Calculated properties

| crystal | space group | method | remark | net magnetic moment μ [Bohr magnetons per atom] | lab value |
|---|---|---|---|---|---|
| AcI3 | P21/m | r2SCAN+rVV10 | - | 0.00 | - |
| tetragonal NaCa3Dy2Ru6AlSi5 | P4mm, #99 | DFT-r2SCAN | 4f moments left out | 0.00 | - |
| monoclinic Rb2CdO2 | P2/c, #13 | DFT-r2SCAN | - | 0.00 | - |
| Hf9Ti3Os8Pd8 | C2/m | DFT-r2SCAN | - | 0.00 | - |
| Ra3AcHf2Zr2O12 | Pn-3m | DFT-r2SCAN | - | 0.00 | - |
| tetragonal Zr2CO | I4_1/amd, #141 | DFT-r2SCAN | - | 0.00 | - |
| 3R-cuprous ferrite | - | DFT-r2SCAN | - | 0.00 | saturation moment per atom = 1.25 μB (delafossite, rhombohedral, powder, in a saturating field, 8 K, pulsed-field magnetization) |
| monoclinic HfTaSe4 | P2_1/m, #11 | r2SCAN+rVV10 | - | 0.00 | - |
| rhombohedral Sr2Mg2ON2 | R-3m, #166 | DFT-r2SCAN | - | 0.00 | - |
| hexagonal tungsten disilicide | - | r2SCAN+rVV10 | - | 0.00 | - |
| orthorhombic CuInZrS3 | Cmcm, #63 | DFT-r2SCAN | - | 0.00 | - |
| cubic ordered MgTe0.25Se0.75 | Pm-3m, #221 | r2SCAN+rVV10 | - | 0.00 | - |